Task: estimate the PBEsol+D3 result for Ga3PO7 (R3m, rhombohedral) ((0001) biaxial strain, ε = +3%).
Answer: conduction-band effective mass 0.31 m0

Q: What does WC give for rock-salt titanium nitride (Fm-3m, cubic)?
A: The D(E) averaged from about 0.2 eV below to about 0.2 eV above EF is 0.409 states/eV per atom and the mean carrier speed at the Fermi energy is 7.246 10⁵ m/s.

Task: estimate the PBEsol result for half-Heusler NiTbSb (F-43m, cubic).
Answer: magnetization M 2.00 μ_B/atom

Q: What does LDA give for Al2B3N4P (Cm) (at 3 GPa)?
A: The V/N is 10.3 A^3/atom.

Task: estimate the PBE+D3 result for Au2O2Se (I4/mmm, tetragonal).
Answer: E_form 0.56 eV per atom

Task: estimate the PBE result for Pb3Ba (R-3m, rhombohedral) (uniaxially strained by +2% along [0001]).
Answer: D(E) averaged from about 0.4 eV below to about 0.4 eV above EF 0.473 states/eV per atom

Q: What does LDA give for beta-silicon nitride (P63/m, hexagonal) (starting from the P63 structure)?
A: The ΔE relative to P63/m is 0.00 meV/atom.

Q: What does r²SCAN give for HfSn2SiO8 (P2, monoclinic) (constrained to the Sn2GeSiO8 lattice)?
A: The avg. NN distance rNN is 1.848 Å and the average Hf-site bond length (6 nearest neighbors) is 2.018 Å.

Task: estimate the r2SCAN+rVV10 result for wurtzite indium antimonide.
Answer: V/N 34.8 A^3/atom
When InSb (F-43m) is measured, the volume is 33.85 Å³/atom (diffraction).

Task: estimate the PBE result for L12 NiFe3.
Answer: D(E) averaged from about 0.2 eV below to about 0.2 eV above EF 1.276 states/eV per atom, mean carrier speed at the Fermi energy 2.811 10⁵ m/s, spin polarisation in the vicinity of the Fermi level -8.31 % and largest atomic spin magnetic moment 2.207 Bohr magnetons

Q: What does GW (G0W0@PBEsol) give for ordered AlP0.75As0.25 (Amm2, orthorhombic)?
A: The calculated band gap is 1.99 eV.

Task: estimate the PBE result for cobalt chromate (CoCrO4) (Cmcm, orthorhombic).
Answer: magnetization M 0.12 μ_B/atom

Task: estimate the WC result for Al2CuRh (P4/mmm, tetragonal) ((001) biaxial strain, ε = +1%).
Answer: D(E) averaged from about 0.2 eV below to about 0.2 eV above EF 0.319 states/eV per atom and mean carrier speed at the Fermi energy 6.718 10⁵ m/s

Q: What does r²SCAN give for PbAu2PSb (Amm2, orthorhombic) (remark: doubtful: it includes the strain energy of another functional's geometry)?
A: The E_form is 0.01 eV per atom.

Task: estimate the PBE result for Co2Zr (Fd-3m, cubic).
Answer: D(E) averaged from about 0.2 eV below to about 0.2 eV above EF 1.316 states/eV per atom

Task: estimate the HSE06 result for magnesium titanate (MgTiO3) (P4mm, tetragonal) (at a pressure of 2.5 GPa).
Answer: calculated lowest direct bandgap 4.967 eV
As measured, MgTiO3 (geikielite, R-3) at ambient pressure has a band gap of 3.7 eV.

Q: What does r2SCAN+rVV10 give for ordered SnS0.5Se0.5 (Pmm2, orthorhombic) (uniaxially strained by -0.5% along [010])?
A: The energy relative to the unstrained structure is 0.309 meV/atom and the stress along the uniaxial loading direction (positive for tension) is -0.723 GPa.

Task: estimate the PBEsol result for TiK2Cl4Br2 (Imm2, orthorhombic).
Answer: E_form -1.78 eV per atom

Q: What does r²SCAN give for niobium nitride (NbN) (I41md, tetragonal) ((001) biaxial strain, ε = -1.5%)?
A: The calculated band gap is 0.32 eV.
When unstrained NbN (Fm-3m) is measured, the band gap is 0 eV (a metal, no gap).

Task: estimate the GFN1-xTB (tight binding) result for ordered Si0.125Ge0.875 (P3m1, trigonal).
Answer: softest optical mode frequency at q = 0 (negative if unstable) 41.86 cm-1

Task: estimate the PET-MAD-S 1.6 (machine-learned potential) result for InGaBN3 (Amm2, orthorhombic) (remark: doubtful: it includes the strain energy of another functional's geometry).
Answer: E_form -0.10 eV per atom

Q: What does HSEsol give for a nanosheet of InSbSeTe2 (remark: doubtful)?
A: The ionisation energy is 5.80 eV.

Task: estimate the AM05 result for MoHfN2 (P-6m2, hexagonal).
Answer: D(E) averaged from about 0.2 eV below to about 0.2 eV above EF 0.278 states/eV per atom and mean carrier speed at the Fermi energy 2.399 10⁵ m/s

Q: What does LDA (VWN) give for cupric oxide (CuO) (P4/nmm, tetragonal)?
A: The D(E) averaged from about 0.4 eV below to about 0.4 eV above EF is 0.486 states/eV per atom.